Calculated properties

Formula  Symmetry  System  observed  Method  Remark  Result
MgHgZn2Te4  P3m1, No. 156  -3% (0001) biaxial strain  -  PBE0  -  calculated smallest direct gap 1.919 eV; energy relative to the unstrained cell 15.45 meV/atom; mean in-plane stress, positive in tension -2.693 GPa
InGaAlN3  Cm, No. 8  +0.8% (010) biaxial strain  -  PBEsol on HSE06 bands + spin-orbit coupling  -  electron mobility at 300 K (mean over directions) 1043 cm²/(V s); electron mobility at 300 K (in the strained plane, on average) 1059 cm²/(V s); electron mobility at 300 K (normal to the strained plane) 1010 cm²/(V s); hole mobility at 300 K (mean over directions) 39.88 cm²/(V s); hole mobility at 300 K (in the strained plane, on average) 10.24 cm²/(V s); hole mobility at 300 K (normal to the strained plane) 99.15 cm²/(V s)
Co4Ni2Pt3  C2/m, No. 12  -  -  r²SCAN+rVV10  -  magnetic moment 1.10 μB per atom
D022 NbAl3  -  -1.5% axial strain in the [100] direction  -  WC  -  volume 15.6 Å³ per atom
AgGaSeTe  I212121, No. 24  -  -  DFT-LDA  -  formation energy -0.29 eV per atom
gamma-CuBr  F-43m, No. 216  under 1.5 GPa pressure  CuBr (F-43m) at ambient pressure: highest zone-centre phonon 138 cm⁻¹ (single crystal, 80 K, Raman)  DFT (PBEsol)  without LO-TO splitting  highest zone-center phonon 157 cm⁻¹
Al  Fm-3m  -  electron–phonon coupling constant 0.38 (by McMillan's formula, inverted McMillan formula from Tc and the Debye temperature)  DFT (PBEsol)  -  electron-phonon coupling constant λ 0.407; electrons' mean free path at 300 K 23.05 nm
Cu3Co4Ge2  P-3m1, No. 164  -  -  DFT-LDA  doubtful: it includes the strain energy of another functional's geometry  formation energy -0.08 eV per atom